Compound; Symmetry; Case; Functional; Remark; Result; observed
ScBN2; P3m1, #156; -; RPA@r2SCAN; doubtful: it includes the strain energy of another functional's geometry; enthalpy of formation -0.70 eV per atom; -
Co2Rh2Y4BC; I4/mmm, #139; uniaxial [001] strain of -0.5%; DFT-HSE06; -; "electronic DOS in a window of about ±0.2 eV centered on the Fermi energy 0.322 states/eV per atom; spin polarisation of the electronic states near the Fermi level 2.61 %; largest atomic spin magnetic moment 1.503 Bohr magnetons"; -
Be3Pb3S2Se4; Cm, #8; uniaxial [010] strain of +1.5%; DFT-r2SCAN; doubtful; effective mass of electrons 0.98 m_e; -
Y3PbC; Pm-3m; -; DFT-r2SCAN; -; V/N 23.6 Å3/atom; -
Cd2Cu9Ge; P4/mmm, #123; -; WC; -; V/N 13.0 Å3/atom; -
RuTi6TeSe; P-62c, #190; -; PET-OMat-S (machine-learned potential); -; enthalpy of formation -0.50 eV per atom; -
InN; P42/mnm, #136; -; mBEEF; -; computed Eg (direct) 0.155 eV; InN (P63mc): band gap = 0.7 eV (photoluminescence)
Nb2CoO6; C2/m, #12; -; PET-OMat-S (machine-learned potential); -; V/N 12.8 Å3/atom; Nb2CoO6 (Pbcn): volume = 11.32 Å³/atom (diffraction)
Bi4LiPt3Sr2; P-4m2, #115; -; DFT-PBEsol; -; V/N 25.2 Å3/atom; -
SnPd2Zr2; P4/mbm, #127; -; MS-PBEl; -; electronic DOS in a window of about ±0.2 eV centered on the Fermi energy 0.456 states/eV per atom; -
Cr2N; P42/mnm, #136; -; DFT (LDA); -; electronic DOS in a window of about ±0.2 eV centered on the Fermi energy 1.211 states/eV per atom; -
alpha-CF4; C2/c, #15; ε_biax = +1.5% in the (001) plane, all other strains zero; G0W0+BSE; -; "Eb^exc of the direct-exciton ground state 3.640 eV; optical gap (lowest bright exciton) 12.00 eV; index of refraction n at a wavelength of 589 nm accounting for electron-hole attraction 1.289"; -